{"compound": "Hg6TeS3Se2", "system": "two-dimensional (2D) nanosheet, in-plane εxx = εyy = +2.4%", "method": "GGA-PBEsol", "remark": "doubtful", "electron affinity (EA) [eV]": 5.00}
{"compound": "CrTi3HfC5", "space_group": "R3m", "system": "under biaxial strain of -0.75% in the (0001) plane", "method": "GGA-PBEsol", "atomic volume [Å³/atom]": 9.9}
{"compound": "C8H8OSe2", "space_group": "P-1", "system": "at 2 GPa", "method": "rVV10", "remark": "doubtful: the cell isn't fully relaxed", "atomic volume [Å³/atom]": 9.8}
{"compound": "Zn2Cd2Se3Te", "space_group": "C2", "method": "PET-MAD-S 1.6 (machine-learned potential)", "formation energy per atom [eV/atom]": -0.75}
{"compound": "Pt2MnSe6", "space_group": "C2/m", "system": "↑↓↑↓ spin stacking of (001) planes", "method": "r²SCAN+rVV10", "largest on-site spin moment [μ_B]": 3.376, "energy relative to the FM-initialized state [meV per Mn atom]": 2.18}
{"compound": "Mo2CrMn", "space_group": "Fm-3m", "method": "HSE06", "remark": "doubtful", "Hill shear modulus [GPa]": 137.1, "isotropic Poisson ratio (VRH)": 0.293, "aggregate compressional wave velocity VP [km s⁻¹]": 7.055, "vt (polycrystal) [km s⁻¹]": 3.817, "elastic-constant Debye temperature TD [K]": 536.9}
{"compound": "Rb2HCl", "space_group": "P4/mmm", "method": "HSE06", "calculated bandgap energy [eV]": 4.28}
{"compound": "Sn3Cd2MgO6", "space_group": "P4mm", "method": "LDA", "remark": "doubtful: it includes the strain energy of another functional's geometry", "formation energy per atom [eV/atom]": -1.26}
{"compound": "lithium niobate-type zinc metagermanate", "method": "r²SCAN", "atomic volume [Å³/atom]": 9.5}
{"compound": "Sn3Pd2Ni6Sb", "space_group": "Pmm2", "method": "r²SCAN", "distance from antimony to the furthest atom in its first coordination sphere [Å]": 2.923}
{"compound": "NiCo3", "space_group": "R-3m", "system": "under biaxial strain of +1.5% in the (0001) plane", "method": "AM05", "magnetic moment per atom [μB per atom]": 1.38}
{"compound": "Fe3AlN4", "space_group": "R3m", "method": "MACE-MPA-0 (machine-learned potential)", "formation energy per atom [eV/atom]": -0.29}
{"compound": "Cu2CdSnSe4 (copper cadmium tin selenide)", "space_group": "Pmm2", "system": "shear strain of +1.5% between the [001] and [010] directions", "method": "LDA", "N(E) within ~0.2 eV of EF [states/eV per atom]": 0.102, "total energy per atom referenced to zero strain [meV/atom]": 0.416, "τ_shear [GPa]": 0.374}
{"compound": "Nb3InN", "space_group": "Cmcm", "method": "HSE06", "calculated bandgap energy [eV]": 0.00}
{"compound": "Pb2In6Ba", "space_group": "P4/mmm", "method": "r²SCAN", "N(E) within ~0.2 eV of EF [states/eV per atom]": 0.544}
{"compound": "Sn2InAg4Sb", "space_group": "I4/mmm", "method": "PET-OMat-S (machine-learned potential)", "formation energy per atom [eV/atom]": 0.16}
{"compound": "Pb4Al6O12Te", "space_group": "I-43m", "method": "HSE06", "CBM effective mass [m₀]": 0.74}
{"compound": "Y2Ba2O4IBr", "space_group": "P4mm", "system": "keeping the Sr2Y2O4IBr lattice", "method": "r²SCAN", "calculated minimum direct energy gap [eV]": 3.072}
{"compound": "Al2InMg2", "space_group": "P2/m", "method": "GGA-PBEsol", "calculated bandgap energy [eV]": 0.00}
{"compound": "Sc2LuYO6", "space_group": "P-3m1", "method": "HLE16", "calculated minimum direct energy gap [eV]": 3.750}
{"compound": "Cd3PbS2Se2", "space_group": "R3m", "method": "GGA-PBEsol", "CBM effective mass [m₀]": 0.21}
{"compound": "InGaTe2", "space_group": "I222", "system": "at 2 GPa", "method": "PET-OMat-S (machine-learned potential)", "atomic volume [Å³/atom]": 28.8}
{"compound": "C14H14N4O4", "space_group": "P-1", "system": "under biaxial strain of +4.5% in the (100) plane", "method": "HSE06+D3", "atomic volume [Å³/atom]": 9.8, "measured": "unstrained C14H14N4O4 (P-1): volume = 9.93 Å³/atom (298 K, diffraction)"}
{"compound": "Mg2BeTe2Se", "space_group": "Cm", "method": "HSE06", "calculated bandgap energy [eV]": 2.44}